Simulation summary

Compound & Space group & experiment & Theory & Remark & Bulk modulus B [GPa] \\
\hline
ordered GaSe0.75S0.25 & No. 160 & - & BLYP+D3(BJ) & - & 42 \\
FeNi3B4 & No. 6 & - & PET-OMat-S (machine-learned potential) & - & 263 \\
ordered ZnS0.8Te0.2 & No. 119 & - & PET-OMat-S (machine-learned potential) & - & 62 \\
Sr3GeSe4 & No. 221 & - & PET-MAD-S 1.6 (machine-learned potential) & - & 48 \\
Hf3GeO8 & R-3 & - & DFT (PBEsol) & - & 258 \\
ordered In0.5Ga0.5AlO3 & No. 146 & - & DFT (PBE) & - & 195 \\
α-germanium telluride & - & bulk modulus 36.7 GPa (resonant ultrasound spectroscopy at room temperature) & DFT (PBE) & - & 33 \\
ordered CoNiSi0.5Ge0.5 & No. 187 & - & PET-OMat-S (machine-learned potential) & - & 201 \\
fluorite zirconia & - & ZrO2 (cubic, Fm-3m): bulk modulus 239 GPa (film, nanostructure, nanocrystalline, 5-10 nm grains, stabilizer-free, derived from indentation, nanoindentation) & optB88-vdW & - & 245 \\
CoPt2Ni & Cm & - & EAM (force field) & - & 222 \\
Fe2CoPd & No. 47 & - & PET-OMat-S (machine-learned potential) & - & 172 \\
MgCuO2 & Cm & - & MACE-MPA-0 (machine-learned potential) & - & 119 \\
ordered In0.75Al0.25N & No. 6 & - & r2SCAN+SOC & - & 154 \\
Cu2HgSiSe4 & I-4 & - & PET-MAD-S 1.6 (machine-learned potential) & - & 62 \\
ordered CuIn0.5Al0.5S2 & No. 164 & - & DFT (PBE) & - & 67 \\
nickel metaphosphate & No. 162 & - & SevenNet-0 (machine-learned potential) & not the ground state & 176 \\
ordered PbTe0.5S0.5 & No. 123 & - & DFT (PBEsol) & - & 50 \\
ordered Zr0.25Hf0.75O2 & No. 21 & - & SevenNet-l3i5+D3(BJ) (machine-learned potential) & - & 186 \\
hexagonal La2O3 & P-3m1 & bulk modulus 102 GPa (powder, high-pressure X-ray diffraction) & DFT (PBEsol) & - & 124 \\
magnesium chloride & No. 58 & - & DFT (PBEsol) & - & 37 \\
InGaSe2 & P4/mmm & - & DFT (r2SCAN) & - & 62 \\
ordered InP0.25Sb0.75 & No. 156 & - & PET-OMat-S (machine-learned potential) & - & 40 \\
ordered GeS0.5Se0.5 & No. 166 & - & DFT (PBE) & - & 62 \\
ordered Sn0.75Si0.25O2 & No. 148 & - & DFT (LDA) & - & 254 \\